First-principles data

Crystal  Space group  System  measured  Method  Remark  Result
rhombohedral TiWCSi  #160  -  -  r2SCAN  -  calculated density 8.638 g/cm³; mean distance to the closest neighbouring atom 2.244 Å; lattice parameter a 3.074 Å; c lattice constant 19.16 Å; avg. NN distance at the W site (3 neighbors) 2.123 Å
monoclinic GeSi2O6  #5  -  -  PBEsol  -  calculated density 3.170 g/cm³; mean distance to the closest neighbouring atom 1.639 Å; lattice parameter a 8.665 Å; unit-cell edge length b 4.932 Å; c lattice constant 5.511 Å; lattice angle β of the conventional cell 90.65 °
cubic WS3  #221  -  -  LDA  -  calculated density 4.762 g/cm³; mean distance to the closest neighbouring atom 2.302 Å; lattice parameter a 4.605 Å; avg. NN distance at the S site (2 neighbors) 2.302 Å
trigonal Nb2S3Se  #164  P-3m1 ordered phase, 5% dissimilar pairs  -  PBE+D3(BJ)  -  calculated density 5.160 g/cm³; mean distance to the closest neighbouring atom 2.486 Å; lattice parameter a 3.333 Å; c lattice constant 24.14 Å
trigonal InBNAs  #156  -  -  rev-vdW-DF2  doubtful: the cell's symmetry or starting geometry may have kept it from a lower structure  calculated density 6.325 g/cm³; mean distance to the closest neighbouring atom 2.098 Å; lattice parameter a 3.255 Å; c lattice constant 18.41 Å; In-site bond distance averaged over the first neighbor shell 2.283 Å
trigonal SrMg2CaH8  #164  -  -  PBE  -  calculated density 1.531 g/cm³; mean distance to the closest neighbouring atom 1.911 Å; lattice parameter a 5.640 Å; c lattice constant 7.259 Å; avg. NN distance at the Ca site (6 neighbors) 2.364 Å
In2AlP2As  Imm2  -  -  LDA  -  calculated density 4.552 g/cm³; mean distance to the closest neighbouring atom 2.425 Å; lattice parameter a 4.086 Å; unit-cell edge length b 12.19 Å; c lattice constant 5.764 Å; avg. NN distance at the Al site (4 neighbors) 2.402 Å
hexagonal TaW2HfSe8  #187  -  -  PBE+D3(BJ)  -  calculated density 8.867 g/cm³; mean distance to the closest neighbouring atom 2.584 Å; lattice parameter a 3.399 Å; c lattice constant 25.43 Å; avg. NN distance at the Hf site (6 neighbors) 2.630 Å
osarsite (OsAsS)  P21/c  -  density = 10.03 g/cm³ (arsenopyrite type, 298 K, X-ray density), a = 5.964, b = 5.925 Å (X-ray powder diffractometry, on the paper's own axes)  PBEsol  -  calculated density 10.14 g/cm³; mean distance to the closest neighbouring atom 2.347 Å; lattice parameter a 5.925 Å; unit-cell edge length b 5.897 Å; c lattice constant 5.975 Å; lattice angle β of the conventional cell 111.2 °
AuAsTe2  P3m1  -  -  PBEsol  -  calculated density 7.165 g/cm³; mean distance to the closest neighbouring atom 2.661 Å; lattice parameter a 4.678 Å; c lattice constant 6.445 Å; avg. NN distance at the As site (4 neighbors) 2.721 Å
orthorhombic SrPbO3  #74  -  SrPbO3 (perovskite, Pnma): density = 7.828 g/cm³ (from unit-cell volume)  PBE  -  calculated density 7.349 g/cm³; mean distance to the closest neighbouring atom 2.265 Å; lattice parameter a 6.011 Å; unit-cell edge length b 8.524 Å; c lattice constant 6.048 Å; minimum distance from Pb to any other atom 2.199 Å
CoPdPt  I4mm  -  -  PBE  -  calculated density 14.16 g/cm³; mean distance to the closest neighbouring atom 2.627 Å; lattice parameter a 2.724 Å; c lattice constant 11.39 Å; avg. NN distance at the Pt site (12 neighbors) 2.734 Å